Computed values

At the r2SCAN level, LiCuO (I4/mmm) shows a ρ_calc of 4.26 g cm⁻³ and an E_coh of 4.07 eV per atom.
According to r²SCAN+rVV10, a (213̄) slab of monoclinic C₆ON₄ (P2₁/c) has a surface energy of 0.16 J/m2.
According to r2SCAN, rhombohedral Y₃ScO₆ (R3̄) has a calculated minimum direct energy gap of 5.20 eV.
According to r2SCAN, monoclinic InGa₃O₆ (Cm) has an energy of the self-trapped hole level above the valence band maximum of 2.02 eV and a self-trapped hole (STH) binding energy of 0.81 eV.
At the r2SCAN level, a (001) slab of orthorhombic Nb₃B₄ (Immm) shows a surface energy of 3.22 J/m2.
According to r2SCAN, Mn2Pd7Sn3 (P-3m1) has a ρ_calc of 10.30 g cm⁻³, a ΔE vs. competing phases of 17 meV per atom, an E_coh of 4.24 eV per atom and a DOS at the Fermi level of 0.38 per eV per atom.
At the r²SCAN+rVV10 level, rhombohedral MgZr(BO₃)₂ (R3̄) shows an average volume per atom of 9.8 Å³ per atom.
At the rev-vdW-DF2 level, rhombohedral CrGeTe₃ (R3̄) shows a ΔEf of -0.12 eV per atom.
According to PBEsol, ThGe2 (Cmmm) has a net magnetization of 0.00 μB/atom.
At the r2SCAN level, a (011) slab of orthorhombic Pr₂MgIr₂ (Immm) shows a vacuum work function of 3.31 eV.
According to r2SCAN, a (221) slab of monoclinic Cu₂ZnSiTe₃S (Cm) has a surface energy of 0.38 J/m2.
At the r2SCAN level, rhombohedral ScIn₂Se₄ (R3̄m) shows a ΔEf of -1.04 eV per atom.
According to HSE06, tetragonal Cu₃NbTe₄ (I4̄2m) has a calculated VBM–CBM gap of 0.42 eV.
According to r2SCAN, a (110) slab of orthorhombic CeMoN₂ (Pnma) has a surface energy of 1.78 J/m2.
According to r2SCAN, a (111) slab of cubic BiMg₂O₄ (Fd3̄m) has a surface energy of 1.15 J/m2.
According to r2SCAN, hexagonal SrRh₆Si₄ (P6̄m2) has a ρ_calc of 8.39 g cm⁻³, a ΔE vs. competing phases of -17 meV per atom, an E_coh of 5.74 eV per atom and a DOS at the Fermi level of 0.31 per eV per atom.
According to PBEsol, Hf2Zr8ZnSb5 (I422) (face: (0 0 1)) has a {001} Wulff area fraction of 1.6 %.
According to r²SCAN+U with independent particles and r²SCAN+U's gap, at long wavelengths, cubic TiV₂O₄ (Fd3̄m) (gap: own, wavelength: 589, thickness: 500) has a n(0) (IPA) of 2.67 and a long-wavelength birefringence in the independent-particle approximation of 0.020.
According to r²SCAN+rVV10, hexagonal Sc₂InSe (P6₃/mmc) has a degree of elongation of the equilibrium particle shape of 1.6, a flatness of the minimum-surface-energy crystal shape of 1, a fraction of the Wulff shape covered by the predominant {hkl} family of 50 %, a Wulff-averaged surface energy of 1.025 J/m2, a ΔEf (5 nm particle) of -0.965 eV per atom and an equilibrium crystal shape (ECS) sphericity Ψ of 0.92.
According to r2SCAN, ThCo5 (P6/mmm) has an average volume per atom of 14.1 Å³ per atom. When ThCo5 (P6/mmm) is measured, the volume is 14.43 Å³/atom (diffraction).
At the PBEsol level, a (001) slab of tetragonal La₄Ir (I4₁/amd) shows a surface energy of 0.84 J/m2.
According to r2SCAN, a (103) slab of tetragonal Zn₃BeO₄ (I4̄2m) has a surface energy of 1.46 J/m2.
According to r2SCAN, orthorhombic Ac₂InTe (Cmcm) has a ρ_calc of 7.73 g cm⁻³ and an E_coh of 4.13 eV per atom.
At the r2SCAN level, PdP2 (C2/c) shows an incompressibility of 121 GPa.